orthorhombic Mo1 S8 V1 W2 in Pmm2, ε_biax = -2% in the (010) plane; optB88-vdW; electronic DOS in a window of about ±0.4 eV centered on the Fermi energy 0.243 states/eV per atom
monoclinic Ge2 Mo1 Si4 W2 in Cm; AM05; electronic DOS in a window of about ±0.2 eV centered on the Fermi energy 0.131 states/eV per atom
orthorhombic AlNbO4 (aluminum niobate) in Imm2; HSE06@PBE; calculated band gap 5.71 eV
Nb2VN3 in Immm; BLYP; volume per atom 10.7 Å3/atom
SiGe5N8 in Pm; r2SCAN; volume per atom 12.0 Å3/atom
tetragonal Ba1 Cl2 O2 Zr1 in P4mm; GLLB-SC (remark: doubtful); harmonic mean of the directional hole effective masses 1.712 m0
Sr2HfZrO6 in Pmm2; PBE; effective mass of electrons 0.58 m0
monoclinic ordered Hf0.75Ti0.25S2 in P2/m; LDA; calculated direct gap E_g,dir 0.222 eV
Sc3GaAl2N6 in Cm, +2.25% shear strain between [100] and [001]; PBEsol; effective mass of electrons 1.05 m0
InSbNi2O6 in R3; r2SCAN; volume per atom 11.0 Å3/atom
BiTaS4 in P2/m; LDA; formation energy -0.89 eV/atom
delta-tantalum nitride; MACE-MPA-0 (machine-learned potential); volume per atom 11.0 Å3/atom; vs measured: TaN (P6/mmm): volume 11.31 Å³/atom (diffraction)
PbGeO2 in Pnma, on the lattice of CdGeO2; LDA; effective mass of electrons 0.40 m0
tetragonal Cr1 Mn3 Zn4 in P4/mmm; PBE (remark: not the ground state); net spin moment 1.43 μ_B/atom
tetragonal As1 Ga3 Sb2 in I-4m2; PBE+D3 (remark: doubtful); elastic constant C44 39.57 GPa; Hill-averaged Poisson ratio 0.256; empirical-model Hv 4.684 GPa; longitudinal acoustic velocity (polycrystalline average) 4.222 km s⁻¹; v_t (polycrystal) 2.418 km s⁻¹; Debye temperature from elastic constants 264.9 K
rhombohedral Bi1 O3 Ti1 in R3m; MACE-MPA-0 (machine-learned potential); G_Hill 47.24 GPa; polycrystalline Young's modulus (Hill) 123.6 GPa; elastic constant C11 179.7 GPa; elastic constant C12 78.81 GPa; elastic constant C13 74.27 GPa; elastic constant C33 156.2 GPa
tetragonal La1 Sc1 Si1 in I4/mmm; LDA; electronic DOS in a window of about ±0.2 eV centered on the Fermi energy 1.258 states/eV per atom
orthorhombic Al1 B3 P2 Sb2 in Amm2; r2SCAN; electronic DOS in a window of about ±0.2 eV centered on the Fermi energy 0.151 states/eV per atom
FeSe in P63/mmc; PBE; volume per atom 15.9 Å3/atom; vs measured: volume 17.06 Å³/atom (diffraction)
tetragonal ordered Ge0.25Si0.75 in P-4m2; PBEsol; lowest optical-branch frequency at the BZ center (negative for an imaginary mode) 112.4 cm-1
rhombohedral Ga1 N2 Sb1 in R3m; HSE06@PBE; calculated band gap 0.83 eV
orthorhombic Co2 Fe3 Pt1 in Cmmm; PBE; net spin moment 2.07 μ_B/atom
Hf3ZrO8 in P-4m2, -2.4% biaxial strain in the (001) plane; PBE0@PBE; calculated band gap 7.19 eV
3R-molybdenum disulfide, ε_biax = -0.75% in the (0001) plane; PBE+D3(BJ); relative change in the (0001) interplanar spacing 0.396 %
monoclinic Al2 Nb1 O8 Sb1 in Cm; r2SCAN; effective mass of electrons 0.63 m0
orthorhombic ordered Ta0.5Nb0.5N in Pmm2, ε_biax = +2% in the (001) plane; PBEsol; length of lattice vector a 2.922 angstrom; lattice constant b 2.990 angstrom; unit-cell parameter c 5.021 angstrom; density 11.43 g/cm³; average distance from each atom to its closest neighbor 2.224 angstrom; minimum first-shell distance around Ta 2.209 angstrom
tetragonal As1 Si1 W1 in P4/nmm; r2SCAN; formation energy -0.05 eV/atom
orthorhombic Ta2O5 (tantalum pentoxide) in Cmmm, uniaxial strain ∥ [001]: -2.4%, transverse dimensions constant; PET-OMat-S+D3(BJ) (machine-learned potential); strain-induced change in total energy 18.77 meV per atom; tension-positive uniaxial stress -18.19 GPa
calcite-type gallium borate, ε_biax = +1% in the (10-10) plane; HSE06@PBE; calculated band gap 5.92 eV
tetragonal perovskite strontium hafnate; PBE; formation energy -3.32 eV/atom; vs measured: SrHfO3 (Pnma): formation enthalpy -426.26 kcal/mol, or -3.6969 eV/atom (298 K)
monoclinic Pd1 Pt1 Te4 in C2/m, ε_biax = -0.8% in the (001) plane; PBEsol; electronic DOS in a window of about ±0.2 eV centered on the Fermi energy 0.451 states/eV per atom; strain-induced change in total energy 0.982 meV per atom; average of the two in-plane principal stresses (tension taken as positive) -0.836 GPa
orthorhombic O8 Ta1 W2 in Amm2, +0.8% [010] uniaxial strain; PET-OMat-S (machine-learned potential); strain-induced change in total energy 0.877 meV per atom; tension-positive uniaxial stress 2.801 GPa